compound; space group; case; measured; theory; remark; result
V₂GaS₄; #141; -2% uniaxial strain along [110]; -; DFT-HSE06; -; maximum atom-resolved spin moment 2.063 Bohr magnetons
VCoGe; F-43m; -; -; WC; -; B_0 198 GPa
Au₃NbTe₄; #44; -; -; DFT-r2SCAN; -; "ρ_calc 8.684 g cm⁻³; ⟨d_NN⟩ 2.706 Å; unit cell dimension a 8.589 Å; b lattice parameter 8.741 Å; length of lattice vector c 12.17 Å"
Ca2Cu2ZnO2S2; I4/mmm; +1.5% biaxial strain in the (100) plane; -; DFT-HSE06; -; computed energy gap 2.15 eV
ZnHfN₂; #156; -; -; DFT (LDA); -; "elastic stiffness coefficient c33 399.3 GPa; elastic stiffness coefficient c44 56.45 GPa; Poisson's ratio (Voigt–Reuss–Hill average) 0.307; isotropic aggregate V_P 5.907 km s⁻¹; transverse acoustic velocity v_T in polycrystalline form 3.118 km s⁻¹; Debye characteristic temperature from elastic data 459.1 K"
NiTi₂Te₄; #12; -; -; DFT-r2SCAN; -; Debye characteristic temperature from elastic data 268.5 K
TlCrO₂Cl₂; #25; spins alternating (010) planes; -; rVV10; -; average volume per atom 18.6 A^3/atom
Sr₂ZrTiO₆; #99; -; -; DFT-r2SCAN; -; computed energy gap 2.40 eV
C₁₈H₁₀F₃NO₆S₄; #2; at 2 GPa; -; HSE06+D3(BJ); "doubtful: the cell isn't fully relaxed; without LO-TO splitting"; highest phonon wavenumber at q = 0 (without LO–TO splitting) 3260 cm-1
Hf2Pd2GaBi; P-4m2; -; -; vdW-DF3-opt1; without LO-TO splitting; highest phonon wavenumber at q = 0 (without LO–TO splitting) 192 cm-1
BaMg₅Ga₂; #71; -; -; MGGAC; -; computed energy gap 0.00 eV
PtPd3Ni4; I4/mmm; -; -; rMS-RPBEl; -; average volume per atom 12.9 A^3/atom
Cr₃Mo₃Ge₂; #155; -; -; MS-B86bl; -; average volume per atom 13.4 A^3/atom
rock-salt ZrN; -; -; shear modulus = 160 GPa, Young's modulus = 510 GPa (fcc), C11 = 471 GPa (295 K, neutron scattering), C12 = 88 GPa (295 K, neutron scattering); DFT-r2SCAN; -; "electronic density of states near the Fermi level (within about 0.2 eV) 0.323 states/eV per atom; average Fermi velocity 10.48 10⁵ m/s; Voigt–Reuss–Hill shear modulus 159.4 GPa; Hill Young's modulus E_H 398.1 GPa; elastic stiffness coefficient c11 560.5 GPa; elastic stiffness coefficient c12 116.1 GPa"
La₂Ni₂SnSiAs₂; #99; +1% biaxial strain in the (001) plane; -; DFT-r2SCAN; -; average volume per atom 21.9 A^3/atom
C₆Cl₈O₄; #2; at 3 GPa; -; rVV10; doubtful; hole effective mass m_h* harmonically averaged over directions 3.327 m0